Calculated properties

Crystal  Space group  Theory  Volume [Å³/atom]  expt.
rock-salt VN  Fm-3m  revPBE  8.9  volume = 8.77 Å³/atom (diffraction)
A15 Mo3Si  -  rVV10  15.1  volume = 14.58 Å³/atom (diffraction)
B2 RhSc  Pm-3m  r2SCAN  16.6  volume = 16.45 Å³/atom (diffraction)
C15 LuFe2  Fd-3m  vdW-DF3-opt2  14.6  -
cubic Laves phase Rh2Sm  -  LAK  19.0  volume = 17.86 Å³/atom (diffraction)
perovskite CoF3K  Pm-3m  HSE06  13.6  volume = 13.49 Å³/atom (diffraction)
Ir2S3  Pbcn  r2SCAN+D4  15.7  -
HLiO  P4/nmm  r2SCAN  8.8  volume = 9.08 Å³/atom (diffraction)
CrCl3  C2/m  PBE0  26.3  CrCl3 (P3212): volume = 22.60 Å³/atom (diffraction)
Ca3Al2Si3O12  Ia-3d  r2SCAN0  10.2  volume = 10.39 Å³/atom (298 K, diffraction)
BiO9SmW2  Pnma  BLYP  15.2  volume = 14.09 Å³/atom (293 K, diffraction)
Pb3Sc5  P6_3/mcm  MACE-MPA-0 (a learned potential that was trained on PBE), at its own relaxed structure and not DFT's  24.8  volume = 23.90 Å³/atom (diffraction)
fcc Ir  Fm-3m  r2SCAN+D4  14.1  volume = 14.15 Å³/atom (diffraction)
PbO-type FeTe  -  revPBE  36.1  FeTe (P63/mmc): volume = 17.67 Å³/atom (diffraction)
BNaO2  R-3c  BEEF-vdW  11.4  volume = 11.08 Å³/atom (diffraction)
CoF2  P42/mnm  PBEsol, at 300 K with vibrations, on the crystal relaxed again in that  11.5  volume = 11.68 Å³/atom (diffraction)
CdI2-type Se2Zr  -  r2SCAN+rVV10  25.6  -
AuSi3Sr  I4mm  B3LYP  20.4  -
stage-1 C8Rb  -  revTPSS  13.4  -
L21 MnRu2Si  -  B3LYP  13.2  -
chalcopyrite As2CdSi  I-42d  revPBE  25.3  -
inverse spinel Fe2MgO4  Imma  BEEF-vdW  10.8  Fe2MgO4 (P4122): volume = 9.98 Å³/atom (diffraction)
monoclinic KClO3  P21/m  revPBE+D3  18.1  volume = 17.05 Å³/atom (diffraction)
beta-GeS2  -  rev-vdW-DF2  25.9  volume = 25.78 Å³/atom (diffraction)
BaIn2La2S7  Pbam  vdW-DF3-opt2  24.2  -
Sr2SnS3F2  Pnma  PBE0  21.1  volume = 20.79 Å³/atom (diffraction)
antifluorite Mg2Si  -  LAK  21.0  volume = 21.22 Å³/atom (diffraction)
Ir2Lu  Fd-3m  rVV10  18.2  volume = 17.25 Å³/atom (diffraction)
CrB-type ScSi  -  PET-OMATPES (a learned potential that was trained on r2SCAN), at its own relaxed structure and not DFT's  18.1  -
B2 IrY  -  revPBE+D3  19.3  volume = 19.65 Å³/atom (diffraction)
full-Heusler Cu2InMn  -  rVV10  15.1  volume = 14.80 Å³/atom (diffraction)
As2Zn  P2_1/c  revPBE  24.8  volume = 23.29 Å³/atom (diffraction)